In experiments on MgS (Fm-3m), the highest zone-centre phonon is 240 cm⁻¹ (infrared spectroscopy). MgS [F-43m] was studied in DFT-LDA (remark: without LO-TO splitting), where its ω_max(Γ) equals 349 1/cm.
LaC₆ [Pm-3m] was studied in PET-MAD-S 1.6 (machine-learned potential) (remark: without LO-TO splitting), where its ω_max(Γ) equals 1833 1/cm.
YScInN₃ [I4mm] (biaxially strained by -2% in the (100) plane) was studied in DFT (PBE) (remark: without LO-TO splitting), where its ω_max(Γ) equals 592 1/cm.
As measured, NaI (Fm-3m) has a highest zone-centre phonon of 115 cm⁻¹ (film, far-infrared transmission). NaCl-type NaI was studied in DFT (PBEsol) (remark: without LO-TO splitting), where its ω_max(Γ) equals 119 1/cm.
Within MACE-MPA-0 (machine-learned potential), HfNb₃O₈ [Immm] (remark: without LO-TO splitting) is found to have an ω_max(Γ) of 567 1/cm.
As measured, Tl3SbS3 (R3m) has a highest zone-centre phonon of 326 cm⁻¹ (powder, 77 K, infrared absorption). Within DFT (PBEsol), Tl3SbS3 [R3m] (remark: without LO-TO splitting) is found to have an ω_max(Γ) of 303 1/cm.
Within PET-MAD-S 1.6 (machine-learned potential), HfZrNb₂N₄ [Pmm2] (remark: without LO-TO splitting) is found to have an ω_max(Γ) of 668 1/cm.
When unstrained CdO (rocksalt, Fm-3m) is measured, the highest zone-centre phonon is 262 cm⁻¹ (infrared measurements). Within LAK, zinc blende CdO (biaxially strained by -0.75% in the (001) plane) (remark: doubtful: the differences between the cells may be largely numerical noise or rounding; without LO-TO splitting) is found to have an ω_max(Γ) of 351 1/cm.
HfTiO4 [I-4m2] (-2.4% biaxial strain in the (001) plane) was studied in MACE-MPA-0 (machine-learned potential) (remark: without LO-TO splitting), where its ω_max(Γ) equals 667 1/cm.
HfTi₂N₃ [P-3m1] was studied in SevenNet-l3i5 (machine-learned potential) (remark: without LO-TO splitting), where its ω_max(Γ) equals 543 1/cm.
In experiments on PbS (Fm-3m), the highest zone-centre phonon is 65.04 cm⁻¹ (300 K, zone-centre TO phonon). Within DFT (PBEsol), galena (PbS) [Fm-3m] (remark: without LO-TO splitting) is found to have an ω_max(Γ) of 93 1/cm.
As measured, HgS (P3121) has a highest zone-centre phonon of 342 cm⁻¹ (Raman and infrared spectroscopy). Within PET-MAD-S 1.6 (machine-learned potential), HgS [P6₃mc] (remark: without LO-TO splitting) is found to have an ω_max(Γ) of 279 1/cm.
Within DFT (PBEsol), TaNbP₂ [Imm2] (remark: without LO-TO splitting) is found to have an ω_max(Γ) of 400 1/cm.
HfMo₂C₂Si [P3m1] was studied in MACE-MPA-0 (machine-learned potential) (remark: without LO-TO splitting), where its ω_max(Γ) equals 573 1/cm.
Experimentally, unstrained SiO2 (P42/mnm) has a highest zone-centre phonon of 966.2 cm⁻¹ (Raman). Within PET-OMAD-S (machine-learned potential), orthorhombic tridymite (SiO₂) [C222₁] (biaxially strained by +2% in the (001) plane) (remark: without LO-TO splitting) is found to have an ω_max(Γ) of 1230 1/cm.
AgIn [P-6m2] (uniaxial ε_[11-20] = +2.25%, ε⊥ = 0) was studied in r2SCAN meta-GGA (remark: without LO-TO splitting), where its ω_max(Γ) equals 142 1/cm.